tetragonal AgHgO (P4/mmm) by PBEsol → stiffness matrix element C44 -2.56 GPa
tetragonal AgIn (P4/mmm), biaxially strained by +3.6% in the (001) plane by revPBE+D3(BJ) → cell volume per atom 20.2 Å3/atom
orthorhombic Ag5CuSn2 (Pmm2), uniaxial [100] strain of -1.5% by PBEsol → density of states within about 0.2 eV of the Fermi energy 0.282 states/eV per atom, uniaxial stress (tension positive) -1.514 GPa
WMoTe4, two-dimensional crystal by BLYP → density of states within about 0.2 eV of the Fermi energy 0.173 states/eV per atom
tetragonal TiTaCo6 (P4/mmm), uniaxial [100] strain of +1.2% by SevenNet-l3i5 (machine-learned potential) → cell volume per atom 11.9 Å3/atom
orthorhombic Zr3TiO8 (Amm2), uniaxial [100] strain of -1% by PBE → E_strain 0.534 meV/atom, uniaxial stress (tension positive) -1.410 GPa
hexagonal RbCl (P63/mmc) by PBE+D3(BJ) → computed Eg^dir 4.563 eV [experimental value: RbCl (NaCl type, Fm-3m): band gap 8.2 eV]
orthorhombic ScNbO4 (Cmmm) by PBE → lowest zone-center optical phonon frequency (negative if imaginary) -132.6 cm-1
orthorhombic Mo3ReTe8 (Pmm2) by rSCAN (remark: doubtful: it includes the strain energy of another functional's geometry) → E_f -0.19 eV per atom
orthorhombic LiGaAsCl (I212121), biaxially strained by +1% in the (010) plane by PBEsol → cell volume per atom 22.4 Å3/atom
fcc Ag by PBE → B0 91 GPa [experimental value: bulk modulus 103.6 GPa]
h-BN (P63/mmc), at 2 GPa by r2SCAN+rVV10 → volumetric change -4.181 %
trigonal GeSiO4 (P321), biaxially strained by -1.6% in the (0001) plane by r2SCAN → harmonic mean of the directional hole effective masses 2.138 m_e, E_strain 2.480 meV/atom, mean in-plane stress (negative in compression) -1.142 GPa
trigonal Al4SeS3 (P3m1) by rSCAN (remark: doubtful: it includes the strain energy of another functional's geometry) → E_f -0.99 eV per atom
NaLuSe2 (R-3m) by PET-MAD-S 1.6 (machine-learned potential) → lowest zone-center optical phonon frequency (negative if imaginary) 112.9 cm-1
MgSO4 (Cmcm) by LAK → harmonic mean of the directional hole effective masses 2.117 m_e
theta-TaN (P-6m2), +0.8% uniaxial strain along [1-100] by revPBE → density of states within about 0.2 eV of the Fermi energy 0.033 states/eV per atom, E_strain 1.141 meV/atom, uniaxial stress (tension positive) 4.329 GPa
α-Hf by PBE (remark: doubtful) → cell volume per atom 22.6 Å3/atom [experimental value: volume 22.38 Å³/atom (diffraction)]
Mo4SSe7 (P3m1), -1.5% biaxial strain in the (0001) plane by GFN1-xTB (tight binding) (remark: doubtful: it relaxed to a cell whose proportions differ from the given one's by over 8%) → electron effective mass m* 0.94 m_e
CaCdCl4, two-dimensional crystal, uniaxial ΔL/L0 = +1.5% along the in-plane direction orthogonal to a shortest lattice vector by RPBE → E_strain 0.454 meV/atom, uniaxial membrane stress (negative in compression) 0.308 N/m
monoclinic TiNbNO3 (P21), using the ZrNbNO3 cell parameters by PBEsol → mean nearest-neighbour (NN) spacing 1.943 Å, average distance from the Ti site to its 7 nearest neighbors 2.127 Å
orthorhombic GeSi2O6 (C222), uniaxial strain ∥ [100]: +1%, transverse dimensions constant by r2SCAN → electron effective mass m* 0.53 m_e
alpha-cristobalite SiO2 by PBE → computed Eg^dir 5.504 eV [experimental value: SiO2 (P42/mnm): optical gap 8.75 eV (single crystal, 290 K, optical absorption threshold)]
B2 CoTi by r2SCAN → cell volume per atom 13.4 Å3/atom